Benchmark for As4S4 (C2/c)

Bulk modulus
- expt.: 10.9 GPa (single crystal, high-pressure single-crystal X-ray diffraction)
- calculated, r²SCAN+D4: 12 GPa
- calculated, DFT (r2SCAN): 7 GPa

Highest zone-center phonon (calculated without LO-TO splitting)
- expt.: 383 cm⁻¹ (Raman)
- calculated, r²SCAN+rVV10: 381 cm⁻¹

Volume
- expt.: 25.21 Å³/atom (diffraction)
- calculated, SCAN+rVV10: 25.01 Å³/atom
- calculated, r²SCAN+D4: 25.41 Å³/atom
- calculated, r²SCAN+D3(BJ): 24.94 Å³/atom
- calculated, HSE06+D3: 26.97 Å³/atom
- calculated, DFT (LDA): 21.65 Å³/atom
- calculated, MACE-MPA-0+D3(BJ) (machine-learned potential): 24.61 Å³/atom
- calculated, rev-vdW-DF2: 24.84 Å³/atom
- calculated, r²SCAN+rVV10: 25.06 Å³/atom
- calculated, DFT (r2SCAN): 27.35 Å³/atom